Calculated properties

β-tin(IV) nitride (P63/m), gallium atom occupying a tin lattice site (GaSn), substituted fraction x = 1/12; DFT (PBEsol); unit-cell edge length a: 8.781 Å; unit-cell parameter c: 3.408 Å; average bond length at the dopant site (4 nearest neighbors): 1.933 Å; ΔV/V (per-atom volumes): -1.837 %
antimony(III) selenide (Sb2Se3) (Pnma), freestanding sheet, 1L; r2SCAN+D3(BJ) (remark: doubtful: it includes the strain energy of another functional's geometry); ΔE_f: -0.17 eV/atom
Ba2TiSnO6 (Fm-3m); r2SCAN0; computed band-gap energy: 5.20 eV
alpha-trititanium pentaoxide; DFT (PBEsol); electronic DOS in a window of about ±0.4 eV centered on the Fermi energy: 0.573 states/eV per atom; spin polarization near E_F: 34.48 %; maximum local spin moment: 0.488 Bohr magnetons
I-copper tungsten sulfide; PET-OMAD-S+D3(BJ) (machine-learned potential); ΔE_f: -0.46 eV/atom
FeCo2Pt (Pmmm), (110) surface, 8.4 Å film; MACE-MPA-0 (machine-learned potential); E_surf: 1.79 J m-2
rhombohedral germanium monotelluride, gold atom occupying a germanium lattice site (AuGe), -1.5% biaxial strain in the (0001) plane, 1/16 doping; DFT-LDA (remark: doubtful: it includes the strain energy of another functional's geometry); substitutional energy: 0.33 eV
α-SnSe (Pnma), sheet, 3 layers; rev-vdW-DF2; ionization energy: 4.52 eV [lab value: SnSe (orthorhombic (GeS-type, Pnma)): ionisation energy = 4.92 eV ((100) face, XPS secondary cut-off)]